Ba$_2$Ge (Pnma, No. 62), uniaxial [100] strain of -1% by PBE -> lattice constant a 8.485 Å, lattice constant b 5.477 Å, lattice constant c 10.25 Å, density 4.843 g/cm³, mean distance to the nearest neighbour 3.365 Å, shortest distance from Ba to its first shell of neighbours 3.352 Å; vs experimental value: Ba2Ge (Pnma): a = 8.38, b = 5.48, c = 10.04 Å (diffraction, on the paper's own axes)
C$_5$NbTa$_2$Ti$_2$ (R3m, No. 160), 4.5 GPa by r2SCAN -> lattice constant a 3.114 Å, lattice constant c 38.04 Å, density 9.519 g/cm³, mean distance to the nearest neighbour 2.193 Å, shortest distance from Ta to its first shell of neighbours 2.199 Å, longest distance from Ta to its first shell of neighbours 2.220 Å
AgGa$_6$Ir (P-6m2, No. 187), 2 GPa by PBEsol -> lattice constant a 4.399 Å, lattice constant c 8.034 Å, density 8.860 g/cm³, mean distance to the nearest neighbour 2.577 Å, shortest distance from Ir to its first shell of neighbours 2.540 Å, longest distance from Ir to its first shell of neighbours 2.868 Å
2H-Se$_2$W, 6 GPa by PBE+D3(BJ) -> lattice constant a 3.222 Å, lattice constant c 12.21 Å, density 10.34 g/cm³, mean distance to the nearest neighbour 2.516 Å, shortest distance from W to its first shell of neighbours 2.516 Å, longest distance from W to its first shell of neighbours 2.516 Å; vs experimental value: Se2W (2H, P63/mmc) at ambient pressure: a = 3.286 Å; Se2W (P63/mmc) at ambient pressure: density 9.2 g/cm³